First-principles data

Within rev-vdW-DF2, LaRu4P12 (Im-3) is found to have an elastic stiffness coefficient c33 of 301 GPa, an elastic stiffness coefficient c44 of 103 GPa and an elastic stiffness coefficient c66 of 103 GPa.
As measured, ZnS (F-43m) has a = 5.409 Å (zincblende, pure end member of linear composition fit). Within HSEsol, zinc-blende ZnS (F-43m) is found to have a length of lattice vector a of 5.366 Å.
yellow-phase CsSnI3 (Pnma) (on the r2SCAN+rVV10 structure) was studied in DD-r2SCANH with spin-orbit coupling, where its computed bandgap equals 3.13 eV.
Fe2BP3O12 (P63/m) was studied in revTPSS (remark: in its own antiferromagnetic order), where its net spin moment equals 0.00 Bohr magnetons per atom.
In the lab, MgNb2O6 (Pbcn) shows a = 14.188, b = 5.7, c = 5.033 Å (diffraction, on the paper's own axes). MgNb2O6 (Pbcn) was studied in HSE06 hybrid DFT, where its length of lattice vector a equals 14.198 Å, its b equals 5.710 Å and its unit-cell edge length c equals 5.018 Å.
Experimentally, TiO2 (P42/mnm) has a cohesive energy of 458 kcal/mol (rutile). Within r2SCAN+rVV10, rutile (TiO2) is found to have an E_coh of 6.91 eV atom⁻¹.
When Si3N4 (Fd-3m) is measured, the band gap is 4.8 eV (c (cubic)). Within HSE06 with spin-orbit coupling, γ-Si3N4 (Fd-3m) (r2SCAN-optimized structure) is found to have a computed bandgap of 4.75 eV.
Within r2SCAN+D3, Ca4Al6WO16 (I-43m) (remark: D3 may have made this false) is found to have an isotropic shear modulus of 36.4 GPa, a tensile modulus (isotropic) of 96.1 GPa, an isotropic Poisson's ratio of 0.321, an elastic stiffness coefficient c11 of 115 GPa, an elastic stiffness coefficient c12 of 77.2 GPa and an elastic stiffness coefficient c13 of 77.2 GPa.